{"formula": "orthorhombic MoRuSi", "sg": "Pnma", "xc": "HISS", "V/N [Å³ per atom]": 13.6}
{"formula": "rhombohedral ordered ZnSe0.25Te0.75", "sg": "R3m", "xc": "Stillinger-Weber (force field)", "V/N [Å³ per atom]": 26.9}
{"formula": "tetragonal MnNiSe2", "sg": "P-4m2", "xc": "optPBE-vdW", "V/N [Å³ per atom]": 19.5}
{"formula": "Al", "sg": "Cmcm", "lab value": "Al (Fm-3m): volume 16.41 Å³/atom (diffraction)", "xc": "SOGGA", "V/N [Å³ per atom]": 17.2}
{"formula": "tetragonal Ta2Zr2In2AlGa", "sg": "P4mm", "case": "m/n superlattice, m = 3, n = 3", "xc": "HSE06", "V/N [Å³ per atom]": 18.9}
{"formula": "orthorhombic Rb2Pt3Se2S2", "sg": "Cmmm", "case": "m/n superlattice, m = 2, n = 2", "xc": "PBEsol", "V/N [Å³ per atom]": 25.8}
{"formula": "Sn4S5Se2Te", "sg": "P3m1", "xc": "rev-vdW-DF2", "V/N [Å³ per atom]": 24.8}
{"formula": "TaWAs2", "sg": "Pmc21", "case": "1 + 1 superlattice", "xc": "PBEsol", "V/N [Å³ per atom]": 16.7}
{"formula": "ZrNi2SiGe", "sg": "I4mm", "case": "1 + 1 superlattice", "xc": "PBEsol", "V/N [Å³ per atom]": 13.9}
{"formula": "hexagonal NbMoRu2Co2", "sg": "P-6m2", "case": "m/n superlattice, m = 1, n = 1", "xc": "LDA", "V/N [Å³ per atom]": 12.8}
{"formula": "L12 TiZn3", "sg": "Pm-3m", "lab value": "volume 15.20 Å³/atom (diffraction)", "xc": "r2SCAN", "V/N [Å³ per atom]": 14.6}
{"formula": "monoclinic LiAgP2", "sg": "Cc", "xc": "PBEsol", "V/N [Å³ per atom]": 17.0}
{"formula": "monoclinic VCoSiGe", "sg": "P21/m", "case": "m/n superlattice, m = 2, n = 2", "xc": "HSE06", "V/N [Å³ per atom]": 12.6}
{"formula": "orthorhombic SrAuSnPb", "sg": "Amm2", "case": "m/n superlattice, m = 1, n = 1", "xc": "N12", "remark": "doubtful: it relaxed to a cell whose proportions differ from the given one's by over 8%", "V/N [Å³ per atom]": 28.6}
{"formula": "orthorhombic Hf2TaWSi2", "sg": "Pmn21", "case": "m/n superlattice, m = 2, n = 2", "xc": "r2SCAN", "V/N [Å³ per atom]": 16.9}
{"formula": "orthorhombic In4AlBP2Bi4", "sg": "C222", "case": "m/n superlattice, m = 1, n = 1", "xc": "LDA", "V/N [Å³ per atom]": 28.8}
{"formula": "VPdAu", "sg": "Pmmm", "case": "1 + 1 superlattice", "xc": "SevenNet-l3i5 (machine-learned potential)", "V/N [Å³ per atom]": 15.5}
{"formula": "Hf2B", "sg": "R-3m", "xc": "MACE-MPA-0 (machine-learned potential)", "V/N [Å³ per atom]": 16.2}
{"formula": "tetragonal Ga2SSe2", "sg": "I41md", "xc": "HSE06", "V/N [Å³ per atom]": 27.9}
{"formula": "tetragonal ScRh2NiB", "sg": "P4/mmm", "xc": "r2SCAN", "V/N [Å³ per atom]": 13.0}
{"formula": "orthorhombic MgAsP", "sg": "I212121", "case": "m/n superlattice, m = 1, n = 1", "xc": "LDA", "V/N [Å³ per atom]": 21.9}
{"formula": "tetragonal ordered ZnS0.5Se0.5", "sg": "I-42d", "xc": "optB86b-vdW", "V/N [Å³ per atom]": 21.3}
{"formula": "trigonal ordered In0.5Ga0.5As", "sg": "P3m1", "case": "m/n superlattice, m = 1, n = 1", "xc": "HSE06", "V/N [Å³ per atom]": 25.7}
{"formula": "cubic TiRhNi4", "sg": "F-43m", "xc": "optB88-vdW", "V/N [Å³ per atom]": 12.1}
{"formula": "Sc6SiGeS4", "sg": "Pmmm", "case": "1 + 1 superlattice", "xc": "HSE06", "V/N [Å³ per atom]": 18.6}
{"formula": "cubic Laves phase HfCr2", "xc": "MS-B86bl", "V/N [Å³ per atom]": 14.4}
{"formula": "Co3Ni3Pt2", "sg": "Pmmm", "case": "1 + 1 superlattice", "xc": "PBEsol", "V/N [Å³ per atom]": 11.7}
{"formula": "orthorhombic ordered GeAs0.5P0.5", "sg": "Aem2", "case": "m/n superlattice, m = 2, n = 2", "xc": "SOGGA", "V/N [Å³ per atom]": 18.3}
{"formula": "orthorhombic KGaOTe", "sg": "Pmm2", "xc": "PBEsol", "V/N [Å³ per atom]": 25.3}
{"formula": "orthorhombic Ca2Al4SnGe", "sg": "Cmmm", "xc": "vdW-DF2", "V/N [Å³ per atom]": 23.4}
{"formula": "monoclinic CsRbHfF4Br2", "sg": "Cm", "case": "m/n superlattice, m = 1, n = 1", "xc": "PBEsol", "V/N [Å³ per atom]": 26.4}
{"formula": "cubic ordered BaMg0.75Cd0.25", "sg": "Im-3m", "xc": "HSE06", "V/N [Å³ per atom]": 41.3}